Experiment gives Ni3V2O8 (Cmce) an ordered moment of 2.4 μB (single crystal, for Ni, 0.1 K, single-crystal neutron diffraction). Calculations on kagome-staircase nickel orthovanadate with vdW-DF2 yield a max. atomic spin moment m_s of 1.514 μB.

Calculations on NpO2 (space group Fm-3m) with HLE16 yield a max. atomic spin moment m_s of 3.656 μB.

Calculations on Eu2H3Br (space group P-3m1, trigonal) with HSEsol yield a max. atomic spin moment m_s of 6.712 μB.

Calculations on the (10-11) face of Mn2SrF6 (space group P-31m, trigonal) (10.5 Å film) with HISS (remark: doubtful: the result may have an error that comes from the set-up or the analysis) yield a max. atomic spin moment m_s of 4.470 μB.